DFT results

| Crystal | Symmetry | Functional | Result | experiment |
|---|---|---|---|---|
| Cs2AgBiCl6 double perovskite | Fm-3m | PBE+D3 | elastic constant C33 43.6 GPa; elastic constant C44 8.1 GPa; elastic constant C66 8.1 GPa | C44 = 8.6 GPa (give or take 1, at 293 K, by Brillouin light scattering, on a single crystal) |
| Ni2HfGa | Fm-3m | RPBE | lattice constant a 6.141 Å | a = 6.045 Å (diffraction) |